DFT results

Formula, Space group, Case, measured, Method, Remark, Result
Pt₂Ru, I4/mmm, "neutral Vac_Ru defect, 27-atom supercell, Ru-rich conditions", -, SevenNet-l3i5 (machine-learned potential), -, formation energy 0.7 eV
Y3Ag3Si2Ge, P-62m, -, -, HSE06, -, computed band gap 0.0 eV
Zr2AuB2, Cmmm, -, -, PET-MAD-S 1.6 (machine-learned potential), without LO-TO splitting, highest zone-center phonon frequency 872 cm⁻¹
In3Se2, C2/m, -, -, MACE-MPA-0 (machine-learned potential), -, volume 28 Å³ per atom
O₅TiW, Cm, -, -, HSE06, -, lattice constant a 12.46 Å; lattice constant b 3.768 Å; lattice constant c 3.916 Å; density 5.633 g/cm³; mean distance to the nearest neighbour 1.781 Å; β of the conventional cell 90.42 °
Mg₄NiO₅, C2/m, -, -, SevenNet-l3i5+D3(BJ) (machine-learned potential), -, bulk modulus 168 GPa
PdRuSi₃W, Pmm2, -, -, r2SCAN, -, lattice constant a 4.097 Å; lattice constant b 4.106 Å; lattice constant c 5.710 Å; density 8.221 g/cm³; mean distance to the nearest neighbour 2.478 Å; mean distance from Pd to its 8 nearest neighbours 2.515 Å
V2S3, R-3c, -, -, HSE06, -, computed band gap 0.0 eV
CaCrMoO₆, Cm, -, -, mBEEF, doubtful: it includes the strain energy of another functional's geometry, formation energy -2.4 eV per atom
BaTiO3, C2/c, "(001) surface, 11.9 Å film", -, PBEsol, -, surface energy 0.5 J/m²
BNi₂, Fm3̄m, -, BNi2 (I4/mcm): volume = 8.82 Å³/atom (diffraction), r2SCAN, -, volume 9 Å³ per atom
Ag2SnSTe2, Cmc21, -, -, MS-B86bl, -, onset of strong absorption (10 per μm) 0.833 eV; reflectance at 589 nm 25.86 %; refractive index at 589 nm 2.797; extinction coefficient at 589 nm 0.821; refractive index at 193 nm 1.548; extinction coefficient at 193 nm 1.813